First-principles data

compound & space group & system & functional & remark & result & experimental value \\
\hline
SnPtS₂Se₂ & P3̄m1 & -2% equibiaxial strain in (0001) & rev-vdW-DF2 & - & atomic volume 22.3 A^3/atom & - \\
BaAgBiS3 & P21/m & - & SCAN+rVV10 & doubtful & directionally averaged hole effective mass (harmonic mean) 1.490 m_e & - \\
MoNi & P4/nmm & - & DFT (PBEsol) & without LO-TO splitting & highest phonon wavenumber at q = 0 (without LO–TO splitting) 235 1/cm & - \\
PbGe₄SSe₄ & R3m & - & WC & - & computed Eg^dir 0.292 eV & - \\
c-boron nitride & - & -1% [111] uniaxial strain & HSE06 hybrid DFT & - & computed Eg^dir 10.43 eV & BN (hexagonal (layered), P63/mmc): smallest direct gap 6.42 eV (film, 300 K, photocurrent excitation spectroscopy) \\
Cd₂ZnS₃ & P3m1 & - & HISS+SOC & - & computed Eg^dir 2.739 eV & - \\
CdZn5STe2Se3 & Cm & - & HSE06 hybrid DFT & - & Se–neighbour distance averaged over the 4 closest atoms 2.517 Å; Te–neighbour distance averaged over the 4 closest atoms 2.669 Å & - \\
Sc₂InAl₂N₅ & R3̄m & at p = 12 GPa & DFT-LDA & - & computed Eg^dir 1.539 eV & - \\
LiCuIn₂TeSe₃ & Cm & - & DFT (PBEsol) & - & highest zone-center phonon frequency of the computed cell 358.7 1/cm; energy relative to the composition-weighted average of LiCuIn₂Te₄ and LiCuIn₂Se₄ in their I4̄2m forms 6.417 meV atom⁻¹ & - \\
TaNiSi & F4̄3m & at p = 5 GPa & HSE12s & - & computed electronic band gap 0.00 eV & - \\
SiO2 & I4/m & - & SevenNet-0+D3(BJ) (machine-learned potential) & without LO-TO splitting & highest phonon wavenumber at q = 0 (without LO–TO splitting) 901 1/cm & SiO2 (rutile (stishovite), P42/mnm): highest zone-centre phonon 967 cm⁻¹ (Raman scattering) \\
LaScAl2 & P4/mmm & - & r2SCAN+SOC & - & average DOS within approximately ±0.2 eV of the Fermi level 0.520 states/eV per atom; avg. Fermi velocity vF 4.281 10⁵ m/s & - \\